Formula  Symmetry  Theory  Remark  Result  experiment
NaLi3GeO4  I4_1/a, No. 88  r2SCAN  -  gap slope with pressure 50.3 meV/GPa; theoretical gap slope with log volume -3.26 eV; theoretical least direct gap slope with log volume -3.26 eV; hydrostatic bulk modulus 64.9 GPa  -
Ca(N3)2·2H2O  P21/c  r²SCAN+rVV10  -  gap slope with pressure 5.3 meV/GPa; theoretical gap slope with log volume -0.22 eV; theoretical least direct gap slope with log volume -0.37 eV; hydrostatic bulk modulus 40.9 GPa  -
PtAuTeO6  C2/c, No. 15  r2SCAN  -  gap slope with pressure 16.9 meV/GPa; theoretical gap slope with log volume -1.75 eV; theoretical least direct gap slope with log volume -1.85 eV; log moment slope with log volume -0.21; hydrostatic bulk modulus 104 GPa  -
C19H24Cl2N2O9  P1  r²SCAN+rVV10  -  gap slope with pressure -9.0 meV/GPa; theoretical gap slope with log volume 0.12 eV; theoretical least direct gap slope with log volume -0.16 eV; hydrostatic bulk modulus 13.3 GPa  -
CaAg2SnS4  I222, No. 23  r2SCAN  -  gap slope with pressure -195 meV/GPa; theoretical gap slope with log volume 5.26 eV; theoretical least direct gap slope with log volume 4.56 eV; hydrostatic bulk modulus 26.9 GPa  -
CH2ClF (Freon 31)  P2_1, No. 4  r²SCAN+rVV10  -  gap slope with pressure 22.5 meV/GPa; theoretical gap slope with log volume -0.21 eV; theoretical least direct gap slope with log volume -0.12 eV; hydrostatic bulk modulus 9.5 GPa  -
cubic Rb2KYF6  -  r2SCAN  -  gap slope with pressure 124 meV/GPa; theoretical gap slope with log volume -4.39 eV; theoretical least direct gap slope with log volume -4.39 eV; hydrostatic bulk modulus 35.3 GPa  -
BiCo2F9  C2  r²SCAN+U  -  gap slope with pressure -21.4 meV/GPa; theoretical gap slope with log volume 0.41 eV; theoretical least direct gap slope with log volume 0.45 eV; log moment slope with log volume -0.01; hydrostatic bulk modulus 19.3 GPa  -
Ba2CaSnSe4  P2/m, No. 10  r²SCAN+rVV10  -  gap slope with pressure -108 meV/GPa; theoretical gap slope with log volume 5.03 eV; theoretical least direct gap slope with log volume 1.05 eV; hydrostatic bulk modulus 46.5 GPa  -
SrSb2F10  Cc, No. 9  r²SCAN+rVV10  -  gap slope with pressure -179 meV/GPa; theoretical gap slope with log volume 3.70 eV; hydrostatic bulk modulus 20.6 GPa  -
Sr3Ga2N4  C2/c, No. 15  r2SCAN  -  gap slope with pressure 55.6 meV/GPa; theoretical gap slope with log volume -5.45 eV; theoretical least direct gap slope with log volume -5.45 eV; hydrostatic bulk modulus 98.0 GPa  -
Ca3NbN3  Cmcm, No. 63  r2SCAN  -  gap slope with pressure -17.9 meV/GPa; theoretical gap slope with log volume 1.52 eV; theoretical least direct gap slope with log volume -0.05 eV; hydrostatic bulk modulus 84.7 GPa  -
RuAsSe  P2_1/c, No. 14  r2SCAN  -  gap slope with pressure 6.3 meV/GPa; theoretical gap slope with log volume -0.95 eV; theoretical least direct gap slope with log volume -1.34 eV; hydrostatic bulk modulus 149 GPa  -
AgIrF5  C2/c, No. 15  r2SCAN  -  gap slope with pressure -8.0 meV/GPa; theoretical gap slope with log volume 0.22 eV; theoretical least direct gap slope with log volume -0.35 eV; log moment slope with log volume 0.22; hydrostatic bulk modulus 27.7 GPa  -
GdNbO4 (gadolinium orthoniobate)  P2/c, No. 13  r2SCAN  -  gap slope with pressure 5.9 meV/GPa; theoretical gap slope with log volume -0.93 eV; theoretical least direct gap slope with log volume -1.39 eV; log moment slope with log volume 0.02; hydrostatic bulk modulus 157 GPa  GdNbO4 (C2/c): bulk modulus 164 GPa (powder, high-pressure X-ray diffraction)
Gd2WO6  P2_12_12_1, No. 19  r2SCAN  -  gap slope with pressure 2.9 meV/GPa; theoretical gap slope with log volume -0.41 eV; theoretical least direct gap slope with log volume -0.16 eV; log moment slope with log volume 0.02; hydrostatic bulk modulus 142 GPa  -
Na3AgS2  Ibam, No. 72  r2SCAN  -  gap slope with pressure 69.7 meV/GPa; theoretical gap slope with log volume -2.22 eV; theoretical least direct gap slope with log volume -1.88 eV; hydrostatic bulk modulus 31.9 GPa  -
Ca5Al2Sb6  Pbam  r²SCAN+rVV10  -  gap slope with pressure -13.8 meV/GPa; theoretical gap slope with log volume 0.61 eV; theoretical least direct gap slope with log volume 0.61 eV; hydrostatic bulk modulus 44.4 GPa  bulk modulus 39.4 GPa (polycrystal, 300 K, ultrasonic sound velocities)
AgTa(PO4)2  C2/m, No. 12  r2SCAN  -  gap slope with pressure -202 meV/GPa; theoretical gap slope with log volume 2.32 eV; theoretical least direct gap slope with log volume 1.96 eV; hydrostatic bulk modulus 11.5 GPa  -
YZnF5  C2/c, No. 15  r2SCAN  -  gap slope with pressure 7.9 meV/GPa; theoretical gap slope with log volume -0.76 eV; theoretical least direct gap slope with log volume -0.77 eV; hydrostatic bulk modulus 96.2 GPa  -
Na5Tb4Si4O16F  I-4  r2SCAN  4f levels left out  gap slope with pressure 59.8 meV/GPa; theoretical gap slope with log volume -7.01 eV; theoretical least direct gap slope with log volume -7.24 eV; hydrostatic bulk modulus 117 GPa  -
RbNa2TaSe4  I-42m  r²SCAN+rVV10  -  gap slope with pressure -20.3 meV/GPa; theoretical gap slope with log volume 0.42 eV; theoretical least direct gap slope with log volume 0.42 eV; hydrostatic bulk modulus 20.5 GPa  -
CuNbO3F  P-1, No. 2  r2SCAN  -  gap slope with pressure -5.8 meV/GPa; theoretical gap slope with log volume 0.40 eV; theoretical least direct gap slope with log volume 0.40 eV; log moment slope with log volume 0.03; hydrostatic bulk modulus 68.2 GPa  -
EuMgH4  Cmc2_1, No. 36  r2SCAN  -  gap slope with pressure -41.1 meV/GPa; theoretical gap slope with log volume 1.70 eV; theoretical least direct gap slope with log volume 1.15 eV; log moment slope with log volume 0.01; hydrostatic bulk modulus 41.3 GPa  -